## CrInNa2O4 (No. 12), +1.5% (001) biaxial strain
MACE-MPA-0 (machine-learned potential) results
mean atomic volume: 12 Å³/atom

## HfSiO4 (P-3m1)
DFT-PBEsol results
mean atomic volume: 23 Å³/atom
experiment: HfSiO4 (I41/amd): volume = 10.73 Å³/atom (diffraction)

## Ni2PdCo (No. 12), uniaxial strain ∥ [100]: +1%
DFT-PBEsol results
mean atomic volume: 12 Å³/atom

## Ni3IrSi8 (No. 123)
DFT-PBE results
mean atomic volume: 14 Å³/atom

## AlInO3 (No. 194)
PBE+D3(BJ) results
mean atomic volume: 11 Å³/atom

## anatase TiO2, uniaxial strain ∥ [110]: -0.5%
GFN1-xTB (tight binding) results
mean atomic volume: 10 Å³/atom
experiment: unstrained TiO2 (I41/amd): volume = 11.37 Å³/atom (298 K, diffraction)

## Sc4YN5 (No. 71)
PET-OMAD-S (machine-learned potential) results
mean atomic volume: 12 Å³/atom

## Mo3WN4 (No. 164)
DFT (LDA) results
mean atomic volume: 10 Å³/atom

## Pb4CuP3 (No. 187), P = 1 GPa
DFT-PBE results
mean atomic volume: 27 Å³/atom

## Al4YScN6 (No. 8)
rev-vdW-DF2 results
mean atomic volume: 12 Å³/atom

## ScLuF6 (No. 164)
WC results
mean atomic volume: 12 Å³/atom

## CsFe4O5F (C2/m)
PBE+U results
mean atomic volume: 13 Å³/atom